Simulation summary

Formula & expt. & Method & ΔH$_{f}$ [eV per atom] \\
\hline
rocksalt potassium fluoride & formation enthalpy -567 kJ/mol (298.15 K, National Bureau of Standards evaluated thermochemical data) & GGA-PBE & -2.72 \\